First-principles data

Task: estimate the r2SCAN result for Cu substituting for Al in chalcopyrite AgAlS2 (I-42d) (1 in 10).
Answer: lattice parameter a 5.708 Å, c 10.37 Å, average bond length at the dopant site (4 nearest neighbors) 2.264 Å and relative change in volume per atom -0.568 %

Q: What does r2SCAN+rVV10 give for RhCo3Ni2 (Pm)?
A: The total magnetic moment per atom is 1.34 μB per atom.

Q: What does r2SCAN give for a neutral vacant oxygen site (next to 5 Mg and 1 Zn) in Mg$_6$CdZnO$_8$ (Cmmm) (32-atom cell)?
A: The calculated largest spacing between adjacent energy levels near the Fermi level is 1.992 eV and the calculated electronic gap between occupied and empty levels is 1.992 eV.

Task: estimate the HSE06 result for Pt$_8$ZnCd$_5$Al$_2$ (Amm2).
Answer: average DOS within approximately ±0.4 eV of the Fermi level 0.204 states/eV per atom and mixing energy relative to Pt$_4$Zn$_3$Al and Pt$_4$Cd$_3$Al in the I4/mmm structure 27.10 meV per atom

Q: What does PBEsol+DMFT give for a (10$\bar{1}$0)-oriented Sc$_2$Fe$_3$Si surface (P6$_3$/mmc) (4.2 Å film)?
A: The max. long-lived d moment (PM state) is 2.320 μB and the largest equal-time local magnetic moment of any d shell is 2.557 μB.

Q: What does LDA give for a (110)-oriented HgS surface (P4$_2$/mnm) (12.7 Å film) (remark: doubtful: it includes the strain energy of another functional's geometry)?
A: The E$_{surf}$ is 0.33 J m⁻².

Task: estimate the MACE-MPA-0 (machine-learned potential) result for a neutral Zr vacancy in Zr2Ta2MoC5 (C2/m) (30-atom cell, from the pure elements).
Answer: ΔE$_f$ 5.29 eV

Experimentally, undoped ScCuO2 (3-layer polytype, R-3m) has an optical gap of 3.88 eV (powder, UV-vis absorption spectra).
Q: What does r2SCAN give for a gold substitutional on copper in 3R-ScCuO$_2$ (6.25% Au)?
A: The calculated largest spacing between adjacent energy levels near the Fermi level is 2.398 eV and the calculated electronic gap between occupied and empty levels is 2.398 eV.

Q: What does PET-OMat-S (machine-learned potential) give for a neutral vacant antimony site (5-fold site) in Sr$_2$CaPd$_4$Sb$_3$ (P$\bar{4}$m2) (30-atom cell, from the pure elements)?
A: The ΔE$_f$ is 2.40 eV.

Q: What does r2SCAN+SOC give for a (110)-oriented ScAuZnIn surface (F$\bar{4}$3m) (9.4 Å film)?
A: The calculated E$_{gap}$ is 0.00 eV.

Q: What does HSE06 give for a neutral vacant boron site in CaRu$_2$Zn$_2$B (P4/mmm) (24-atom cell, from the pure elements) (remark: doubtful: it includes the strain energy of another functional's geometry)?
A: The ΔE$_f$ is 2.84 eV.

Task: estimate the AM05 result for a neutral platinum-on-arsenic antisite defect in CaPtAs (P$\bar{6}$m2) (24-atom cell).
Answer: average DOS within approximately ±0.4 eV of the Fermi level 0.495 states/eV per atom

Task: estimate the HSE06 result for an arsenic substitutional on sulfur in Be$_3$ZnS$_2$Se$_2$ (Cmm2) (1 in 8).
Answer: calculated largest spacing between adjacent energy levels near the Fermi level 1.789 eV, calculated electronic gap between occupied and empty levels 0.821 eV, total spin magnetic moment of the cell 1 μB and largest on-site spin moment 0.269 μB

Task: estimate the HSE06 result for O substituting for N (next to 2 W and 3 Zr) in ZrWN2 (P-6m2) (1 in 16).
Answer: ΔE$_{sub}$ -1.19 eV

Task: estimate the PBEsol result for a (100)-oriented stannite Cu$_2$HgSiTe$_4$ surface (9.1 Å film).
Answer: E$_{surf}$ 0.55 J m⁻²

Task: estimate the HSE06 result for Ca$_2$Pd$_6$As$_3$ (P31m).
Answer: average DOS within approximately ±0.4 eV of the Fermi level 0.224 states/eV per atom

Q: What does vdW-DF3-opt1 give for Hf$_3$Zr$_3$FeSn$_2$ (P$\bar{6}$2m) (remark: doubtful: it includes the strain energy of another functional's geometry)?
A: The mixing energy relative to Zr$_6$FeSn$_2$ and Hf$_6$FeSn$_2$ in the P$\bar{6}$2m structure is 34.11 meV per atom.

Task: estimate the MACE-MPA-0 (machine-learned potential) result for a (100)-oriented LiFeN surface (Pmn2$_1$) (5.7 Å film).
Answer: E$_{surf}$ 1.22 J m⁻²

Task: estimate the rev-vdW-DF2 result for a copper substitutional on nickel (14-fold site) in ScNi$_5$Al$_4$ (P4/mmm) (1 in 20).
Answer: average DOS within approximately ±0.4 eV of the Fermi level 0.490 states/eV per atom

Task: estimate the r2SCAN result for Sn$_2$Ge$_3$C (P3m1).
Answer: lattice parameter a 3.967 Å and c 9.890 Å

Q: What does LDA give for a neutral vacant nitrogen site in La$_2$YGaN (P4/mmm) (30-atom cell, from the pure elements) (remark: doubtful: it includes the strain energy of another functional's geometry)?
A: The ΔE$_f$ is 4.44 eV.

Task: estimate the HISS+SOC result for a (010)-oriented Cs$_2$AgNbS$_4$ surface (Fddd) (17.6 Å film).
Answer: valence band maximum below the vacuum level 5.59 eV

Task: estimate the optB88-vdW result for Ag$_2$CuInSe$_4$ (I$\bar{4}$2m) (remark: doubtful: it includes the strain energy of another functional's geometry).
Answer: formation energy per atom -0.17 eV per atom

Q: What does PET-MAD-S 1.6 (machine-learned potential) give for La$_2$Ir$_2$Pt$_2$P$_3$ (I$\bar{4}$m2)?
A: The atomic volume is 18.4 A^3/atom.